First-principles data

[PET-OMAD-S (machine-learned potential)] 2H-CuInO2 (P63/mmc), +1.2% shear strain between [11-20] and [0001]: frequency of the lowest Γ-point optical mode (negative values denote imaginary frequencies) = 28.77 cm⁻¹
[PBE+D3(BJ)] Se (No. 152), under biaxial strain of +1% in the (0001) plane (remark: doubtful): mean electronic dielectric constant ε∞ = 19.79; vs lab value: unstrained Se (gray (trigonal), P3121): electronic permittivity = 7 (in the basal plane, high frequency)
[HSE06@PBE] ferroelectric LiNbO3 (No. 161): calculated energy band gap = 5.46 eV; vs lab value: band gap = 4.19 eV (ultraviolet reflectivity)
[LDA] PtS6SnTa (No. 156), under 2 GPa: calculated energy band gap = 0.00 eV
[revPBE] Br4InNa (No. 166) (remark: doubtful: it includes the strain energy of another functional's geometry): heat of formation = -0.87 eV/atom
[PBE] Nb2O9Pb3Zr (No. 6): DOS near EF (about ±0.4 eV) = 0.301 states/eV per atom
[PBE] CaCdGeP2 (P63mc), +1% uniaxial strain along [11-20]: strain energy per atom = 0.572 meV atom⁻¹, tension-positive uniaxial stress = 0.753 GPa
[PBEsol] C3Nb4Ta2 (No. 164), uniaxial [1-100] strain of +1.5% (remark: doubtful): DOS near EF (about ±0.2 eV) = 0.360 states/eV per atom
[PET-OMat-S (machine-learned potential)] AgW3 (No. 10), uniaxial [010] strain of -2%: V/N = 16.4 Å3/atom
[PBE] Cd2HgS2Se (No. 156): Voigt–Reuss–Hill shear modulus = 15.77 GPa, polycrystalline Young's modulus (Hill) = 42.75 GPa, C11 = 75.42 GPa, C12 = 38.63 GPa, C13 = 33.52 GPa, C33 = 81.08 GPa
[PBEsol] O2Ti(B) (No. 12), under biaxial strain of -0.75% in the (100) plane: strain energy per atom = 1.389 meV atom⁻¹, mean in-plane stress σ∥ (positive = tensile) = -2.252 GPa
[r2SCAN] NaScF4 (P-6), -1% biaxial strain in the (11-20) plane: V/N = 10.4 Å3/atom; vs lab value: unstrained NaScF4 (P31): volume = 12.50 Å³/atom (293 K, diffraction)
[r2SCAN] Ba3HfO5 (No. 140): heat of formation = -3.13 eV/atom
[PBEsol] GeSe, 2D sheet, ε_biax = -3% in plane: ionization potential (IP) = 3.85 eV
[PBEsol] HfSi4Zr (No. 12): heat of formation = -0.71 eV/atom
[PBEsol] L12 FePt3 (Pm-3m) (remark: not the ground state): DOS near EF (about ±0.2 eV) = 1.115 states/eV per atom, ⟨vF⟩ = 2.984 10⁵ m/s, spin polarization P close to the Fermi level = -39.37 %, largest atomic spin magnetic moment = 3.115 μB; vs lab value: ordered moment = 3.3 μB (Cu3Au type, for Fe, 0 K, saturation moment)
[vdW-DF-cx] Au2FeO4Sc (No. 12), under biaxial strain of +1% in the (001) plane, other dimensions fixed: largest atomic spin magnetic moment = 3.863 μB
[LDA] CO2 (No. 225): DOS near EF (about ±0.2 eV) = 0.581 states/eV per atom, ⟨vF⟩ = 4.274 10⁵ m/s, structural energy difference relative to the P41212 form = 3180 meV atom⁻¹
[LDA] CdGe2I6 (No. 164), under biaxial strain of +3% in the (0001) plane: strain energy per atom = 9.135 meV atom⁻¹, mean in-plane stress σ∥ (positive = tensile) = 1.426 GPa
[PBEsol] PtReSb (No. 216): DOS near EF (about ±0.2 eV) = 1.489 states/eV per atom, ⟨vF⟩ = 2.716 10⁵ m/s, spin polarization P close to the Fermi level = -7.17 %, largest atomic spin magnetic moment = 0.993 μB
[PBEsol] Al5Co3 (No. 6): unit-cell parameter a = 4.273 Å, unit-cell edge length b = 2.764 Å, c-axis length = 8.771 Å, density = 5.149 g/cc, average nearest-neighbor distance = 2.421 Å, interaxial angle β in the conventional cell = 103.9 degrees
[HSE06] CrN2W (No. 166), keeping the CrNbN2 lattice: calculated energy band gap = 0.00 eV
[vdW-DF-cx] BiMnNa (No. 129), under biaxial strain of +1.5% in the (110) plane: magnetization M = 0.00 Bohr magnetons per atom
[CHGNet 0.3.0+D3(BJ) (machine-learned potential)] GaIn2N4Sc (No. 65), under biaxial strain of -1.2% in the (001) plane: strain energy per atom = 2.341 meV atom⁻¹, mean in-plane stress σ∥ (positive = tensile) = -2.935 GPa
[vdW-DF-C09] F3In (No. 221): V/N = 18.2 Å3/atom; vs lab value: F3In (R-3c): volume = 15.19 Å³/atom (diffraction)
[PW91] MnMo (No. 65): magnetization M = 0.66 Bohr magnetons per atom
[rigid-ion Morse (force field)] MgScAlO4 (R3m), at 4 GPa (remark: without LO-TO splitting): maximum zone-center phonon frequency (no LO-TO splitting) = 809 cm⁻¹; vs lab value: MgScAlO4 (alloy, R-3m) at ambient pressure: highest zone-centre phonon = 840 cm⁻¹ (polarised Raman scattering)
[r2SCAN] HfN2Ti (No. 8): DOS near EF (about ±0.4 eV) = 0.379 states/eV per atom, energy per atom referenced to the C2/m atomic arrangement = -2.175 meV atom⁻¹
[PET-OMat-S+D3(BJ) (machine-learned potential)] N8Si5Ti (No. 82): Voigt–Reuss–Hill shear modulus = 105.4 GPa, polycrystalline Young's modulus (Hill) = 275.2 GPa, C11 = 317.3 GPa, C12 = 222.2 GPa, C13 = 186.5 GPa, C33 = 307.8 GPa
[SevenNet-l3i5 (machine-learned potential)] Al5GaN6 (No. 157), under biaxial strain of +1% in the (11-20) plane: V/N = 10.9 Å3/atom
[AM05] Hf2NbO8Zr (No. 25) (remark: doubtful): DOS near EF (about ±0.4 eV) = 0.256 states/eV per atom
[SevenNet-0 (machine-learned potential)] Sn3SrTe4 (No. 221): V/N = 35.3 Å3/atom